DFT results

* Co3Pt3Ni2 in R3m: MACE-MPA-0 (machine-learned potential) ΔE_f 0.02 eV atom⁻¹
* ScTaO4 in #36: revTPSS (remark: doubtful: it includes the strain energy of another functional's geometry) ΔE_f -3.02 eV atom⁻¹
* InAlAsSb in #25: DFT-PBE ΔE_f -0.22 eV atom⁻¹
* ordered CGe0.5Si2.5 in #35: DFT (r2SCAN) ΔE_f 0.30 eV atom⁻¹
* Hf2ZrTiSi4 in #6: PET-OMAD-S (machine-learned potential) ΔE_f -0.91 eV atom⁻¹
* CuGeSb2Te5 in #156: DFT (r2SCAN) (remark: doubtful: it includes the strain energy of another functional's geometry) ΔE_f -0.05 eV atom⁻¹
* VOF3 in #14: SCAN (remark: doubtful: it includes the strain energy of another functional's geometry) ΔE_f -2.84 eV atom⁻¹
* cubic PbTiO3 in #221, started as Pm-3m: DFT-PBE ΔE_f -2.27 eV atom⁻¹; vs measured: PbTiO3 (P4mm): formation enthalpy -2.468 eV/atom (single crystal, 298 K, Knudsen effusion mass spectrometry with DSC heat capacities)
* BaCaNb2O6 in #123: DFT-PBE (remark: doubtful: it includes the strain energy of another functional's geometry) ΔE_f -2.78 eV atom⁻¹
* InGaAlSb3 in P3m1: PET-MAD-S 1.6+D3(BJ) (machine-learned potential) ΔE_f -0.20 eV atom⁻¹
* Ag2In4Sn in #107: DFT-PBE (remark: doubtful: it includes the strain energy of another functional's geometry) ΔE_f 0.05 eV atom⁻¹
* AsGaSe2Te in #160: PBE+D3(BJ) ΔE_f -0.17 eV atom⁻¹
* SiPb in #119: SCAN (remark: doubtful: it includes the strain energy of another functional's geometry) ΔE_f 0.61 eV atom⁻¹
* ordered ZrSi0.5Ge0.5 in #31: PBE+rVV10L ΔE_f -0.90 eV atom⁻¹
* TaWGe2 in P4/mmm: DFT-PBE ΔE_f 0.50 eV atom⁻¹
* ordered PtSe0.5Te1.5 in #6: DFT (r2SCAN) ΔE_f -0.43 eV atom⁻¹
* MnFeNi6 in #123: DFT-PBE ΔE_f -0.11 eV atom⁻¹
* cubic K2SnBr6 in Fm-3m: PET-OMAD-S (machine-learned potential) ΔE_f -1.30 eV atom⁻¹; vs measured: K2SnBr6 (P21/c): formation enthalpy -1214 kJ/mol, or -1.398 eV per atom (at 298 K, by solution calorimetry)
* Pb3HfF10 in Pmmm: DFT-PBE ΔE_f -2.80 eV atom⁻¹
* KBiZr2O6 in #123: SevenNet-l3i5 (machine-learned potential) ΔE_f -2.46 eV atom⁻¹
* Zn2AgBiO4 in #26: DFT-PBEsol ΔE_f -0.89 eV atom⁻¹
* NdMnGa3 in Pnma: DFT-PBE ΔE_f -0.37 eV atom⁻¹
* ordered Na0.25Li0.75H in #47: DFT (r2SCAN) ΔE_f -0.40 eV atom⁻¹
* PbSnO3 in P4mm: DFT-PBE (remark: doubtful: it includes the strain energy of another functional's geometry) ΔE_f -1.30 eV atom⁻¹